{"compound": "CaO3Sr2", "space_group": "P-3m1", "system": "neutral Ca on the Sr site, in-plane biaxial strain of -2.4%, (0001) orientation (pseudocubic {111}), 24-atom simulation cell, elemental phases as reference", "method": "DFT (LDA)", "remark": "doubtful: it includes the strain energy of another functional's geometry", "formation energy E_f [eV]": -0.19}
{"compound": "MgCdZn2S4", "space_group": "R3m", "system": "(11-20) surface, 7.8 Å film", "method": "vdW-DF-cx", "conduction band minimum below the vacuum level [eV]": 3.38}
{"compound": "AlNbO4 (aluminum orthoniobate)", "space_group": "Pbcn", "method": "SevenNet-0 (machine-learned potential)", "formation energy from the elements [eV/atom]": -2.77}
{"compound": "AlGaLuO6Sc", "space_group": "R3", "method": "SevenNet-0 (machine-learned potential)", "remark": "doubtful: the cell and its end members may not have kept one structure", "mixing energy relative to Lu2GaAlO6 and Sc2GaAlO6 in the R3 structure [meV per atom]": 0.912}
{"compound": "Ag2AlMg", "space_group": "Fm-3m", "method": "DFT-PBE", "formation energy from the elements [eV/atom]": -0.19}
{"compound": "ordered Ge0.75Sn0.25", "space_group": "P-3m1", "system": "(10-10) face, H-passivated thin film, t = 10.8 Å", "method": "DFT-PBEsol", "excess energy per unit surface area vs. the bulk and free H2 molecules [J/m²]": 0.327}
{"compound": "CdCl2", "space_group": "R-3m", "system": "sheet, 3 layers", "method": "r²SCAN+rVV10", "ionization potential [eV]": 8.32}
{"compound": "GeO8SiZn4", "space_group": "I-4", "system": "neutral Si interstitial, 28-atom supercell, referenced to the pure elements", "method": "DFT-PBEsol", "formation energy E_f [eV]": 1.90}
{"compound": "Y2CaSe4", "space_group": "Fd-3m", "method": "DFT (LDA)", "remark": "doubtful: it includes the strain energy of another functional's geometry", "formation energy from the elements [eV/atom]": -1.88}
{"compound": "NbO8V3", "space_group": "C222", "method": "DFT-PBEsol", "mass density [g/cm3]": 4.581, "average nearest-neighbor distance [Å]": 1.922, "lattice constant a [Å]": 5.357, "lattice parameter b [Å]": 9.438, "unit-cell edge length c [Å]": 5.358, "mean bond length at the V site for 6-fold coordination [Å]": 1.937}
{"compound": "MnSb2Si", "space_group": "P3m1", "system": "(11-20) face, d_slab = 6.0 Å", "method": "DFT (LDA)", "remark": "doubtful: it includes the strain energy of another functional's geometry", "surface energy per unit area [J/m²]": 0.50}
{"compound": "Zr2Sn2S7Se", "space_group": "Cm", "system": "neutral S vacancy (site 3 of 5), 24-atom cell, from the pure elements", "method": "PET-OMat-S (machine-learned potential)", "formation energy E_f [eV]": 0.97}
{"compound": "Cu2HfSb4Sr", "space_group": "P4mm", "system": "neutral interstitial O atom, 32-atom supercell, referenced to the pure elements", "method": "DFT-PBE", "formation energy E_f [eV]": -1.88}
{"compound": "AlCuI4", "space_group": "C2/m", "method": "PET-OMAD-S+D3(BJ) (machine-learned potential)", "formation energy from the elements [eV/atom]": -0.72}
{"compound": "double perovskite La2LiO6Ru", "system": "(010) face, d_slab = 8.7 Å", "method": "DFT-PBE", "remark": "not the ground state", "conduction band minimum below the vacuum level [eV]": 4.43}
{"compound": "LaSbTe", "space_group": "P4/nmm", "system": "(100) face, d_slab = 10.9 Å", "method": "DFT-PBE", "average DOS within approximately ±0.2 eV of the Fermi level [states/eV per atom]": 0.442}
{"compound": "FeNiTe2Tl", "space_group": "F222", "method": "DFT-PBEsol", "mass density [g/cm3]": 8.545, "average nearest-neighbor distance [Å]": 2.717, "mean bond length at the Te site for 4-fold coordination [Å]": 2.526}
{"compound": "CCdSiTe", "space_group": "P3m1", "method": "DFT-PBEsol", "lattice constant a [Å]": 3.846, "unit-cell edge length c [Å]": 6.745, "mass density [g/cm3]": 5.383, "average nearest-neighbor distance [Å]": 2.111, "shortest interatomic distance d_min [Å]": 1.755}
{"compound": "Co", "space_group": "Fm-3m", "system": "(110) surface, 3.7 Å film", "method": "DFT-PBEsol", "average nearest-neighbor distance [Å]": 2.300, "slab thickness between the outermost nuclei [Å]": 2.251, "shortest interatomic distance d_min [Å]": 2.250}
{"compound": "BaAg2SnSe4", "space_group": "I222", "method": "DFT-PBE", "lattice constant a [Å]": 7.149, "lattice parameter b [Å]": 7.716, "unit-cell edge length c [Å]": 8.589, "mass density [g/cm3]": 5.521, "average nearest-neighbor distance [Å]": 2.683, "shortest interatomic distance d_min [Å]": 2.566, "measured": "a = 7.115, b = 7.499, c = 8.338 Å (298 K, diffraction, on the paper's own axes), density = 5.88 g/cm³ (orthorhombic, calculated from X-ray cell)"}
{"compound": "wurtzite indium monoantimonide", "system": "(11-20) face, d_slab = 9.2 Å", "method": "PET-OMAD-S (machine-learned potential)", "surface energy per unit area [J/m²]": 0.38}
{"compound": "NaCl-type lanthanum monoselenide", "system": "(110) face, d_slab = 8.5 Å", "method": "DFT-PBEsol", "average nearest-neighbor distance [Å]": 2.951, "slab thickness between the outermost nuclei [Å]": 6.530, "shortest interatomic distance d_min [Å]": 2.884}
{"compound": "ordered Ge0.75Si0.25", "space_group": "C2/m", "system": "neutral Si on the Ge site (site 2 of 2), +0.8% biaxial strain in the (100) plane (cubic {111}), 32-atom supercell, Si-rich conditions", "method": "PET-OMat-S (machine-learned potential)", "formation energy E_f [eV]": 0.04}
{"compound": "TaW3", "space_group": "Cmmm", "system": "(010) face, d_slab = 6.8 Å", "method": "rev-vdW-DF2", "E_vac − E_F [eV]": 5.09}
{"compound": "GeSi5W3", "space_group": "Fmm2", "system": "(010) face, d_slab = 20.5 Å", "method": "DFT-PBEsol", "surface energy per unit area [J/m²]": 2.59}
{"compound": "Hg2Zn2Se2TeS", "space_group": "R3m", "method": "r²SCAN+D3(BJ)", "volume [A^3/atom]": 26.2}
{"compound": "Ca2Al3As3", "space_group": "P4mm", "system": "neutral Ca vacancy (next to 8 Al and 4 As), 32-atom cell", "method": "DFT-r2SCAN", "average DOS within approximately ±0.4 eV of the Fermi level [states/eV per atom]": 0.289}
{"compound": "ScCuS2", "space_group": "P3m1", "system": "(11-20) surface, 9.3 Å film", "method": "DFT-PBE", "remark": "doubtful: it includes the strain energy of another functional's geometry", "surface energy per unit area [J/m²]": 0.59}
{"compound": "L10 FeNi", "method": "DFT-r2SCAN", "average DOS within approximately ±0.2 eV of the Fermi level [states/eV per atom]": 0.569, "mean Fermi speed [10⁵ m/s]": 5.282, "spin polarization around the Fermi energy [%]": -49.44, "maximum local spin moment [Bohr magnetons]": 2.885, "measured": "FeNi (alloy, Fm-3m): ordered moment = 2.6 μB (for Fe, neutron diffuse scattering)"}
{"compound": "GeHf3Si2N8", "space_group": "Pm", "method": "DFT-PBE", "CBM effective mass [m₀]": 0.43}
{"compound": "Al4GeO8", "space_group": "C2/m", "method": "HSE06@PBE", "calculated largest eigenvalue gap in the neighborhood of the Fermi level [eV]": 5.510, "calculated HOMO-LUMO gap [eV]": 5.510}
{"compound": "Sb2Te3 (diantimony tritelluride)", "space_group": "Immm", "system": "neutral vacancy on the Sb sublattice (site 2 of 2), 30-atom simulation cell", "method": "DFT-PBEsol", "average DOS within approximately ±0.4 eV of the Fermi level [states/eV per atom]": 0.557}